Calculated properties

At the PBEsol+SOC level, rock salt InSe shows a DOS within ~0.4 eV of E_F of 0.438 states/eV per atom. According to hybrid DFT (HSE06), Cu4La3P4 (space group Immm, orthorhombic) has a DOS within ~0.4 eV of E_F of 0.296 states/eV per atom. At the optPBE-vdW level, a (010)-oriented Cu2MgSiSe3Te surface (space group Cm, monoclinic) (8.2 Å film) shows an EA of 4.0 eV. At the DFT (PBEsol) level, CuMg2As2O8 (space group P-1, triclinic) (remark: without LO-TO splitting) shows a highest Γ-point phonon frequency of 865 cm⁻¹. According to PET-MAD-S 1.6 (machine-learned potential), a neutral N vacancy (next to 6 Zr) in Zr4Ti3N7 (space group P-1) (28-atom cell, from the pure elements) has an E_f of 2.9 eV. At the DFT (r2SCAN) level, a (0001)-oriented Pt4Rh surface (space group R-3m, rhombohedral) (11.2 Å film) shows a WF of 5.6 eV. According to SCAN+rVV10, a (11-20)-oriented ordered Hf0.5Zr0.5Sb0.5As0.5 surface (space group P-6m2, hexagonal) (9.7 Å film) has a WF of 4.1 eV. At the HISS level, a (010)-oriented AlInScN3 surface (space group C2/c, monoclinic) (14.0 Å film) shows an EA of 4.3 eV. According to SOGGA, K substituting for Ba in ordered Ba0.5Sr0.5PtGa (space group P-3m1, trigonal) (1 in 4) has a DOS within ~0.4 eV of E_F of 0.592 states/eV per atom. At the hybrid DFT (HSE06) level, a (10-10)-oriented Co3IrNb2 surface (space group P6_3/mmc, hexagonal) (4.1 Å film) shows a WF of 3.9 eV. According to DFT (r2SCAN), S substituting for O in YAsO (space group Cm) (1 in 10) (remark: doubtful: it includes the strain energy of another functional's geometry) has an energy of substitution of 4.6 eV. According to DFT (r2SCAN), a thin (100)-oriented layer of NiPdP (about 14 Å thick (on the ordered crystal's own axes), with Mn for the outermost Ni) has a WF of 4.6 eV. According to r²SCAN+D3(BJ)-ATM, Sn3S4Se2 (space group P3m1, trigonal) has an enthalpy of formation of -0.5 eV per atom. At the MS-B86bl level, Ti2Zr2C3 (space group C2/m, monoclinic) shows a DOS within ~0.2 eV of E_F of 0.398 states/eV per atom. According to rVV10, Bi substituting for Pt (site 2 of 2) in Pt3VTe8 (space group P-3m1, trigonal) (1 in 9) has an energy of substitution of 1.4 eV. At the BLYP level, Bi substituting for Ge in IrNiGe2Si2 (space group R-3m) (1 in 8) shows a DOS within ~0.4 eV of E_F of 0.327 states/eV per atom. At the PBEsol+DMFT level, FePdNi2N (space group P4/mmm) shows a highest long-lived on-site d-electron moment in the paramagnetic (PM) phase of 2.545 μB and a maximum short-time (τ = 0) d-shell moment of 2.774 μB. According to r²SCAN+D3(BJ)-ATM+SOC, a neutral Si self-interstitial in RhCuSiS4 (space group Imma, orthorhombic) (56-atom cell, from the pure elements) (remark: doubtful: it includes the strain energy of another functional's geometry) has an E_f of 2.9 eV. According to DFT (LDA), Ta substituting for Mo in A15 IrMo3 (16.7% Ta) has a DOS within ~0.4 eV of E_F of 1.066 states/eV per atom. At the hybrid DFT (HSE06) level, a (110)-oriented CoSc2As surface (space group Amm2, orthorhombic) (7.8 Å film) shows an ionization energy of 3.9 eV. According to revPBE0, Cs2SiS3 (space group C2/m) has a computed largest spacing between adjacent energy levels near the Fermi level of 4.887 eV and a computed energy gap between occupied and unoccupied states of 4.887 eV. According to DFT (PBEsol), a neutral missing Sb atom (site 1 of 2) in ordered InP0.5Sb0.5 (space group P-3m1, trigonal) (36-atom cell, from the pure elements) has an E_f of 0.1 eV. At the r²SCAN+D3(BJ)-ATM level, a neutral Ir vacancy (site 2 of 3) in Sr2Ir4ZnSn3 (space group P-4m2) (30-atom cell) shows a DOS within ~0.4 eV of E_F of 0.447 states/eV per atom. According to r²SCAN+D3(BJ), PtTaTe5 (space group Cmcm, orthorhombic) has a DOS within ~0.4 eV of E_F of 0.266 states/eV per atom. At the DFT (PBEsol) level, a neutral Se antisite on the Al site (site 1 of 2) in Al2ZnSeTe3 (space group P1, triclinic) (35-atom cell, from the pure elements) shows an E_f of 2.8 eV. According to MACE-MPA-0 (machine-learned potential), a neutral O interstitial defect in CuSr2 (space group C2/m, monoclinic) (36-atom cell, Cu-rich) has an E_f of -5.1 eV. At the DFT (LDA) level, In4Mo2Sc (space group I4/mmm, tetragonal) shows a DOS within ~0.4 eV of E_F of 0.580 states/eV per atom. According to DFT (r2SCAN), double perovskite CrCa2SbO6 has a volume of 11 Å3/atom. According to BLYP+D3, a neutral missing Cs atom in ordered Cs0.5Rb0.5LiSe (space group P4mm, tetragonal) (48-atom cell, from the pure elements) (remark: doubtful: it includes the strain energy of another functional's geometry) has an E_f of 3.2 eV. At the DFT (PBEsol) level, D019 Co3Mo shows a unit-cell edge length a of 5.035 Å, a c of 4.027 Å, a volumetric mass density of 10.24 g/cm³, a mean nearest-neighbor separation of 2.459 Å and a separation of the closest pair of atoms of 2.443 Å. As measured, it has a = 5.125, c = 4.112 Å (diffraction). According to hybrid DFT (HSE06), Ni3Rh (space group Pm-3m, cubic) has a net magnetization of 1.0 μB per atom. At the DFT (LDA) level, a neutral missing Sn atom (site 1 of 6) in ordered Sn0.375Ge0.5625Si0.0625 (space group Cm, monoclinic) (32-atom cell, from the pure elements) (remark: doubtful: a label or description may not fit the structure that was computed) shows an E_f of 1.2 eV.